| Crystal | Symmetry | Case | Functional | Result | expt. |
|---|---|---|---|---|---|
| Li2SrCu2N2 | I41/amd | temperature: 300 | Boltzmann equation in PET-MAD, on a structure that the potential relaxed and DFT didn't | mean lattice thermal conductivity at 300 K by the Boltzmann equation in a learned potential 8.62 W/(m K); lattice thermal conductivity in its best direction at 300 K by the Boltzmann equation in a learned potential 11.57 W/(m K); lattice thermal conductivity in its worst direction at 300 K by the Boltzmann equation in a learned potential 2.72 W/(m K); ratio of the best direction's lattice thermal conductivity to the worst's at 300 K by the Boltzmann equation in a learned potential 4.26; mean lattice thermal conductivity with one isotope of each element at 300 K by the Boltzmann equation in a learned potential 8.93 W/(m K); mean width of the phonons, as a share of their frequency, at 300 K by the Boltzmann equation in a learned potential 1.9 % | - |
| KNaTeS2 | Cmc2_1, No. 36 | - | r²SCAN+rVV10 | computed least direct gap 1.41 eV | - |
| In2ZrOF4 | Pnma, No. 62 | - | r²SCAN+rVV10 | density 4.89 g/cm³; energy above competing phases 109 meV/atom; cohesive energy 5.06 eV/atom | - |
| Y4Ni2C5 | Pmm2, No. 25 | - | PBEsol, Reuss's bound at 300 K | Reuss bulk modulus at 300 K by PBEsol 136.3 GPa | - |
| monoclinic NaSbS2 | C2/c, No. 15 | - | G0W0 with spin-orbit coupling | computed band gap 1.7 eV | optical gap 1.73 eV (at room temperature, by diffuse reflectance, on a powder) |
| InGaAl3As5 | P1, No. 1 | - | r²SCAN+rVV10 | magnetic moment 0.0 μB per atom | - |
| ThIrSi | P-6m2, No. 187 | - | r²SCAN | density 11.96 g/cm³; energy above competing phases 73 meV/atom; cohesive energy 6.94 eV/atom; states at Fermi level 0.95 per eV per atom | - |
| BaScO2(OH) | Pm, No. 6 | - | r²SCAN | electronic permittivity by r2SCAN 4.05 | - |
| K2SnTe5 | I4/mcm | - | r²SCAN+rVV10 | density 5.03 g/cm³; energy above competing phases -20 meV/atom; cohesive energy 2.88 eV/atom | density 5.02 g/cm³ (tetragonal, X-ray density) |
| Li4MoO5 | I4, No. 79 | - | HSE | computed band gap 4.4 eV | - |
| Ba2Ag3Cd | Imm2, No. 44 | - | GGA-PBEsol | phonon-limited resistivity at 300 K 35 μΩ cm | - |
| Ca3AsN | Pnma | carriers: both | HSE06 with spin-orbit coupling where it matters, averaged at 300 K | mean hole mass in HSE06 0.47 mₑ | - |
| Y2ZnGe2 | P4/mbm, No. 127 | - | r²SCAN | density 6.09 g/cm³; energy above competing phases 66 meV/atom; cohesive energy 4.29 eV/atom; states at Fermi level 0.28 per eV per atom | - |
| Rh2Be | I4/mmm | - | isotropic Eliashberg theory in r²SCAN | superconducting temperature by isotropic Eliashberg theory 3.3 K | - |
| Sn2SeCl2 | P-3m1, No. 164 | - | r²SCAN+rVV10, averaged at 300 K | mean hole mass 0.69 mₑ | - |
| SrCa2In2Ge | Cmcm, No. 63 | - | r²SCAN | density 4.28 g/cm³; energy above competing phases 60 meV/atom; cohesive energy 3.05 eV/atom; states at Fermi level 0.36 per eV per atom | - |